C5H10N2O6 (P21): theory against experiment

Volume
- measured: 9.01 Å³/atom (80 K, diffraction)
- calculated, r²SCAN+D3(BJ): 8.673 Å³/atom
- calculated, rVV10: 8.773 Å³/atom
- calculated, r²SCAN+rVV10: 8.54 Å³/atom
- calculated, HSE06+D3(BJ): 9.055 Å³/atom